Simulation summary

| Compound | Space group | Case | Functional | Remark | Conduction band minimum below the vacuum level [eV] | lab value |
|---|---|---|---|---|---|---|
| BInP2 | - | (11-20)-oriented film, ≈7-Å-thick layer with the outermost P substituted by N, indices in the ordered crystal's lattice basis | DFT-PBE | - | 3.80 | - |
| ordered InTe0.75S0.25 | - | two-dimensional structure | hybrid DFT (HSE06) | doubtful | 3.50 | - |
| alpha-GeSe | - | two-dimensional structure, 2L | DFT (LDA) | - | 4.06 | GeSe (Pnma): electron affinity = 4.27 eV (ionisation energy less the band gap) |
| orthorhombic O5Ta2(010) | Pmmn, #59 | thickness t = 19.7 Å | PBE0@PBE | - | 3.66 | O5Ta2 (phase not stated): electron affinity = 3.2 eV |
| trigonal As2In3P(11-20) | P3m1, #156 | thickness t = 6.4 Å | DFT-PBE | - | 4.44 | - |
| tetragonal CsF4Sc(100) | I-4m2, #119 | thickness t = 16.2 Å | optB88-vdW | - | 2.69 | - |
| tetragonal Bi2O2Se(101) | I4/mmm, #139 | thickness t = 7.4 Å | HSE06@PBE | - | 2.74 | - |
| cinnabar HgTe(10-10) | - | thickness t = 5.5 Å | DFT-PBE | - | 4.12 | HgTe (F-43m): electron affinity = 5.5 eV |